At the r2SCAN+rVV10 level, BaAl4Se7 (space group Pc) (remark: without LO-TO splitting) shows a highest Γ-point phonon frequency of 437 cm^-1.
According to r2SCAN, Al₁₀Ba₃GeO₂₀ (space group C2/m) (remark: without LO-TO splitting) has a highest Γ-point phonon frequency of 946 cm^-1.
At the r2SCAN level, IrBa₄O₆ (space group R-3c) (remark: without LO-TO splitting) shows a highest Γ-point phonon frequency of 536 cm^-1.
At the r2SCAN level, HgMgS₂ (space group P3m1) (remark: without LO-TO splitting) shows a highest Γ-point phonon frequency of 327 cm^-1.
At the r2SCAN+rVV10 level, HfSeS (space group P3m1) (remark: without LO-TO splitting) shows a highest Γ-point phonon frequency of 306 cm^-1.
At the r2SCAN level, VTaO₅ (space group P4/n) (remark: without LO-TO splitting) shows a highest Γ-point phonon frequency of 992 cm^-1.
According to r2SCAN+rVV10, BPS4 (space group I222) (remark: without LO-TO splitting) has a highest Γ-point phonon frequency of 732 cm^-1.
According to r2SCAN+rVV10, CuBaBSe₃ (space group C2/m) (remark: has imaginary modes; without LO-TO splitting) has a highest Γ-point phonon frequency of 747 cm^-1.
According to r2SCAN, PtBaGe₃ (space group I4mm) (remark: without LO-TO splitting) has a highest Γ-point phonon frequency of 208 cm^-1.
At the r2SCAN level, 4H-Ge (space group P63/mmc) (remark: without LO-TO splitting) shows a highest Γ-point phonon frequency of 296 cm^-1. In experiments on Ge (diamond cubic, Fd-3m), the highest zone-centre phonon is 300.5 cm⁻¹ (300 K, micro-Raman spectroscopy).
At the r2SCAN+U level, MgCoO3 (space group P-1) (remark: without LO-TO splitting) shows a highest Γ-point phonon frequency of 687 cm^-1.
According to r2SCAN, In₃PO₄ (space group P6₃) (remark: without LO-TO splitting) has a highest Γ-point phonon frequency of 998 cm^-1.
At the r2SCAN level, Zr2Ni2Sn (space group P42/mnm) (remark: without LO-TO splitting) shows a highest Γ-point phonon frequency of 252 cm^-1.
At the r2SCAN level, cubic PdSe₂ (remark: without LO-TO splitting) shows a highest Γ-point phonon frequency of 229 cm^-1. Measurements on PdSe2 (orthorhombic puckered pentagonal layered, Pbca) find a highest zone-centre phonon of 271.5 cm⁻¹ (300 K, Raman).
According to r2SCAN+rVV10, SmKGeSe₄ (space group P2₁) (remark: without LO-TO splitting) has a highest Γ-point phonon frequency of 305 cm^-1.
According to r2SCAN+rVV10, C14H14Cu2I2N4 (space group P-1) (remark: without LO-TO splitting) has a highest Γ-point phonon frequency of 3172 cm^-1.